Calculations on Ga3NAs2 in No. 156 with PBE yield a volume of 19.6 Å³ per atom.

Calculations on Ba2HfTiO6 in No. 123 (at 8 gigapascals) with PBE yield a volume of 13.3 Å³ per atom.

Calculations on InGaSeTe in Fmmm with PET-OMAD-S (machine-learned potential) yield a volume of 26.7 Å³ per atom.

Calculations on Hg5S3Se2 in I-4m2 with r2SCAN yield a volume of 27.5 Å³ per atom.

Calculations on V2Nb2MoC5 in No. 166 with r2SCAN+rVV10 yield a volume of 10.1 Å³ per atom.

Calculations on CaCo2TiO6 in No. 155 with MACE-MPA-0 (machine-learned potential) yield a volume of 10.5 Å³ per atom.

Calculations on AgCrZrTe4 in No. 10 with SevenNet-l3i5 (machine-learned potential) yield a volume of 28.5 Å³ per atom.

As measured, unstrained WC (P-6m2) has a volume of 10.32 Å³/atom (diffraction). Calculations on hexagonal WC in No. 187 (-1% equibiaxial strain in (0001)) with PBE yield a volume of 10.4 Å³ per atom.